Simulation summary

compound & space group & system & functional & remark & result & observed \\
\hline
SiSn & I$\bar{4}$, no. 82 & - & HSE06 & doubtful & conduction-band effective mass 0.26 m_e & - \\
tellurite (TeO$_{2}$) & - & - & RS-DDH & - & calculated lowest direct band-gap energy E$_{dir}$ 3.864 eV & optical gap 3.7 eV (optical absorption) \\
Hf$_{3}$Ga$_{2}$ & P4/mbm, no. 127 & - & HISS & - & electronic DOS in a window of about ±0.2 eV centered on the Fermi energy 0.739 states/eV per atom & - \\
Zr$_{7}$Ni$_{6}$ & R$\bar{3}$m, no. 166 & - & optPBE-vdW & - & ΔE$_{f}$ -0.35 eV per atom & - \\
In$_{3}$AlNAs$_{3}$ & P3m1, no. 156 & -1.2% biaxial strain parallel to (0001) & r²SCANh & - & calculated lowest direct band-gap energy E$_{dir}$ 0.251 eV & - \\
VTaSi & I4/mmm & - & r2SCAN & - & ΔE$_{f}$ -0.22 eV per atom & - \\
LuWN$_{3}$ & C2/m, no. 12 & - & HSE06 & - & calculated lowest direct band-gap energy E$_{dir}$ 1.546 eV & - \\
C$_{4}$H$_{9}$Cl$_{2}$F$_{3}$O$_{3}$PTeSb & P2$_{1}$/c, no. 14 & - & rVV10 & doubtful: two programs disagree under rVV10 & directional harmonic mean hole mass ⟨1/m$_{h}$*⟩⁻¹ 3.783 m_e & - \\
TaW$_{3}$C$_{2}$N$_{2}$ & Cm, no. 8 & +1.6% [001] uniaxial strain & PET-MAD-S 1.6 (machine-learned potential) & - & E$_{strained}$ − E$_{unstrained}$ 3.629 meV per atom; axial stress under uniaxial loading (tensile positive) 6.941 GPa & - \\
Hg$_{2}$Cd$_{5}$S$_{7}$ & I$\bar{4}$m2, no. 119 & - & r2SCAN & - & ΔE$_{f}$ -0.65 eV per atom & - \\
Hf$_{3}$Ni$_{4}$Zn$_{2}$ & C2/m, no. 12 & - & PBEsol & - & ΔE$_{f}$ -0.39 eV per atom & - \\
Ag8In3 & C2/m & - & MACE-MPA-0 (machine-learned potential) & - & average volume per atom 19.1 Å3/atom & - \\
BiSbTe$_{2}$O$_{7}$ & C2/m, no. 12 & - & PBEsol & - & ΔE relative to the C2 configuration 0.656 meV per atom & - \\
SrCd$_{2}$F$_{6}$ & C2/m, no. 12 & - & SevenNet-0 (machine-learned potential) & - & shear modulus (VRH average) 14.68 GPa; Hill-averaged Young's modulus 39.33 GPa; Poisson's ratio (Hill) 0.340; polycrystalline longitudinal sound velocity 3.728 km s⁻¹; transverse sound velocity v$_{t}$ of the polycrystalline aggregate 1.838 km s⁻¹; elastic-constant Debye temperature T$_{D}$ 234.0 K & - \\
Ta$_{9}$Cu & Cmmm, no. 65 & using the V$_{9}$Cu cell parameters & r2SCAN & - & electronic DOS in a window of about ±0.2 eV centered on the Fermi energy 0.787 states/eV per atom & - \\
ZrW$_{2}$TaC$_{4}$ & C2/m, no. 12 & - & r2SCAN & - & average volume per atom 11.1 Å3/atom & - \\
Mn$_{2}$Ga$_{2}$AlIn & Pmm2, no. 25 & Pmm2 configuration, 100% heteroatomic pairs & PBEsol+DMFT & - & maximum long-time d-shell magnetic moment in the paramagnetic phase 1.538 Bohr magnetons; largest unscreened (instantaneous) d-shell local moment 2.412 Bohr magnetons; mass enhancement m*/m 3.328 & - \\
AgNa2AsS4 & Pmn21 & - & TASK & - & calculated band gap 2.52 eV & - \\
Fe5Pt4Ni4 & I4/m & at 2 GPa & PBEsol & - & net spin moment 1.35 μ_B/atom & - \\
MgPbMn$_{2}$Te$_{4}$ & R3m, no. 160 & - & HSE06 & not the ground state & calculated band gap 1.42 eV & - \\
Fe$_{3}$Mn$_{2}$Ni & C2/m, no. 12 & pressure: 9 GPa & r²SCAN-L & - & net spin moment 0.07 μ_B/atom & - \\
Sc2VAsO8 & Amm2 & +2.25% biaxial strain in the (001) plane & PET-OMat-S (machine-learned potential) & - & E$_{strained}$ − E$_{unstrained}$ 6.800 meV per atom; average in-plane stress (tensile positive) 3.504 GPa & - \\
Ag$_2$AlTe$_4$Zn & Aem2 & - & HSE06 & - & calculated band gap 0.00 eV & - \\
BSe & R$\bar{3}$m, no. 166 & pressure: 1 GPa & rev-vdW-DF2 & - & average volume per atom 15.8 Å3/atom & - \\